DFT results

With PET-OMat-S (machine-learned potential), we obtain for Zr₄CN₃ (Pm3̄m) a bulk modulus K of 236 GPa.
Calculations on PbGeSiO₆ (P2) with r²SCAN (remark: doubtful: it includes the strain energy of another functional's geometry) yield a ΔE_f of -1.73 eV atom⁻¹.
Calculations on MnFe₃ (P4/mmm) with PET-OMat-S (machine-learned potential) yield an average volume per atom of 11.2 Å3/atom.
With HSE06@PBE, we obtain for AlB₅P₆ (Cm) ([100] axis strained uniaxially by -0.8%) a theoretical band gap of 1.64 eV.
With GGA-PBEsol, we obtain for Cd3Hg3SeTe5 (Cm) (+2% uniaxial strain along [100], other dimensions held) an average nearest-neighbor distance of 2.777 Å, a minimum first-shell distance around Cd of 2.804 Å and a longest center-to-vertex distance in the Cd coordination polyhedron of 2.855 Å.
Calculations on LuIn₃ (Pm3̄m) with r2SCAN+D3(BJ) yield an average v_F of 7.445 10⁵ m/s, a Voigt–Reuss–Hill shear modulus of 29.29 GPa, a Young's modulus E in the Hill approximation of 76.33 GPa, a single-crystal elastic constant C11 of 105.8 GPa, a single-crystal elastic constant C12 of 44.09 GPa and a single-crystal elastic constant C44 of 28.29 GPa.
With GGA-PBEsol, we obtain for CeHfN₂ (P4/mmm) a volumetric mass density of 10.74 g/cc, an average nearest-neighbor distance of 2.369 Å, an a-axis lattice constant of 3.363 Å, a unit-cell edge length c of 4.738 Å and a mean distance d_avg of the 6 nearest atoms from the Ce site of 2.375 Å.
Calculations on NiGe₂ (Cmce) with GGA-PBEsol yield a density of states within about 0.4 eV of the Fermi energy of 0.369 states/eV per atom.
Experiment gives TiO2 (P42/mnm) a volume of 10.39 Å³/atom (diffraction). With Buckingham (force field), we obtain for TiO₂(B) an average volume per atom of 11.9 Å3/atom.
Calculations on ZrNb7 (P2/m) (-0.75% biaxial strain in the (100) plane) with GFN1-xTB (tight binding) (remark: doubtful: the cell isn't fully relaxed) yield a strain energy E_s of 2.249 meV/atom and a mean in-plane stress σ_∥ (positive = tensile) of -0.308 GPa.
In experiments on PbCl2 (Pnma), the volume is 25.91 Å³/atom (diffraction). With GGA-PBEsol, we obtain for cotunnite (PbCl2) (Pnma) an average volume per atom of 25.5 Å3/atom.
With GGA-PBE, we obtain for a two-dimensional (2D) nanosheet of InSe (in-plane uniaxial ε = -0.8%, ⊥ shortest lattice translation) an ionization energy of 5.96 eV.
Calculations on Bi₂MnFeO₆ (R3) (-1% isotropic strain within the (0001) plane) with MACE-MPA-0 (machine-learned potential) yield a strain energy E_s of 3.426 meV/atom and a mean in-plane stress σ_∥ (positive = tensile) of -3.343 GPa.
Calculations on Ge₅SiN₈ (Pm) ([001] axis strained uniaxially by -2%) with GGA-PBE yield an average electron effective mass of 0.28 m_e.
Calculations on Pb2TiZrO6 (Pmm2) with MACE-MPA-0 (machine-learned potential) (remark: doubtful: it relaxed to a cell whose proportions differ from the given one's by over 8%) yield a softest optical mode frequency at q = 0 (negative if unstable) of 37.41 cm⁻¹.
Experiment gives Pd (Fm-3m) a volume of 14.75 Å³/atom (diffraction). With MEAM (force field), we obtain for Pd (Im3̄m) an average volume per atom of 14.1 Å3/atom.